Computed values

At the r2SCAN+U level, Ag3Ni3PtO8 (C2/m) shows an electronic DOS at the Fermi energy of 0.23 per eV per atom. According to r2SCAN meta-GGA, La2AlGe6 (C2/m, monoclinic) has a 5d-projected local density of states at the Fermi level per eV per lanthanum atom of 0.39, a 4f-projected local density of states at the Fermi level per eV per lanthanum atom of 0.082, a 3p-projected local density of states at the Fermi level per eV per aluminum atom of 0.077, a 4s-projected local density of states at the Fermi level per eV per germanium atom of 0.045 and a 4p-projected local density of states at the Fermi level per eV per germanium atom of 0.15. According to r2SCAN + spin-orbit coupling, Rb2CuRhBr6 (P-3m1) has a spin splitting ΔEVB of 0.00 meV, a VB spin-splitting coefficient α of 0.00 eV Å, a spin splitting of the conduction band of 0.00 meV and a spin-splitting coefficient α for conduction electrons of 0.00 eV Å. According to r2SCAN meta-GGA, NiPu2HfS5 (Cmc21, orthorhombic) has a Ni 3d electron count per atom (filled states) of 8.8, an occupied Ni 3d band center relative to the Fermi level of -1.91 eV, a Pu 6d electron count per atom (filled states) of 2.1, a Pu 5f electron count per atom (filled states) of 5.4, an occupied Pu 5f band center relative to the Fermi level of -1.06 eV and a Hf 5d electron count per atom (filled states) of 2.8. At the r2SCAN+rVV10 shifted to the HSE06 gap level, LiTlCdSe3 (Cm) shows a refractive index in the long-wavelength limit of 2.64, a high-frequency dielectric constant of 6.96, a real part of the complex refractive index at 589 nm of 3.00, a long-wavelength Δn of 0.073, an optical anisotropy Δn (589 nm) of 0.115 and an E_onset (direct absorption, α = 1/μm) of 1.48 eV. According to r2SCAN+U, LiTiSi2O6 (C2/c, monoclinic) has a formation energy relative to the convex hull of 0.0 meV atom⁻¹ and a density ρ of 3.21 g/cm^3. At the GW (G0W0 from r2SCAN) level, beta-lithium orthotantalate shows a theoretical min. direct gap of 7.28 eV, a quasiparticle renormalization factor Z at the VBM of 0.78, a quasiparticle residue at the bottom of the conduction band of 0.82, a theoretical energy gap including spin-orbit interaction of 7.15 eV and a theoretical minimum direct band gap with spin-orbit coupling of 7.24 eV. In the lab, it shows a smallest direct gap of 4.85 eV (diffuse reflectance). According to r2SCAN meta-GGA, V4Ge2N (Pbam, orthorhombic) has an EFG tensor eigenvalue Vzz for Ge of -11.0 ×10²¹ V/m², a Ge-site field-gradient asymmetry parameter of 0.30, an absolute value of eQV_zz/h at the germanium nucleus of 52.0 MHz, a highest zero-field quadrupole resonance frequency of the Ge nuclei of 8.61 MHz, an EFG tensor eigenvalue Vzz for N of -0.67 ×10²¹ V/m² and a N-site field-gradient asymmetry parameter of 0.16. According to r2SCAN meta-GGA, SrIn3Ga (I4mm, tetragonal) has a plasma frequency ωp of 4.21 eV, a root-mean-square Fermi velocity of 9.40 ×10⁵ m/s, a ρ·λ of 27.9 ×10⁻¹⁶ Ω m², a lowest plasma frequency ωp of 2.79 eV, a maximum plasma frequency of 4.77 eV and a ρλ product along the best axis of 22.4 ×10⁻¹⁶ Ω m². According to r2SCAN meta-GGA, YNiIn4 (Cmcm, orthorhombic) has a product of resistivity and electron mean free path along the least favourable axis of 32.8 ×10⁻¹⁶ Ω m². According to r2SCAN meta-GGA, Sr2Ag2TeSF2 (P4mm, tetragonal) has a hole effective mass mh* in the (001) plane of 0.51 m0. At the r2SCAN+rVV10 level, Tl3Nd2DyTe6 (C2/m, monoclinic) shows a Tl 6s electron count per atom (filled states) of 1.9, a mean energy of the filled thallium 6s states measured from the valence band edge of -5.34 eV, a Tl 6p electron count per atom (filled states) of 1.0, a Nd 5d electron count per atom (filled states) of 1.9, a Dy 5d electron count per atom (filled states) of 1.9 and a Te 5s electron count per atom (filled states) of 1.7.